DFT results

ordered Ge0.875Si0.125 in Cm, no. 8 by MACE-MPA-0 (machine-learned potential) → mean atomic volume 23.1 Å³/atom
tetragonal lead(II) titanate by PBEsol+U → mean atomic volume 12.4 Å³/atom [measured: volume = 12.63 Å³/atom (diffraction)]
LiSrAlF6 (lithium strontium hexafluoroaluminate) in P-31c, no. 163 by SevenNet-0 (machine-learned potential) → mean atomic volume 13.3 Å³/atom
ordered Sn0.2Si0.3Ge0.5 in I-4m2, no. 119, +1.5% biaxial strain in the (100) plane by WC → mean atomic volume 25.0 Å³/atom
YInAlN3 in I4mm by PET-OMAD-S (machine-learned potential) → mean atomic volume 12.0 Å³/atom
LaFe2BiO6 in R32, no. 155 by DFT (PBEsol) → mean atomic volume 11.2 Å³/atom
La2Ag4TlCd in P4/mmm, no. 123 by DFT (PBE) → mean atomic volume 24.2 Å³/atom
Nb4C3N in Pm-3m, no. 221 by PET-OMAD-S (machine-learned potential) → mean atomic volume 10.9 Å³/atom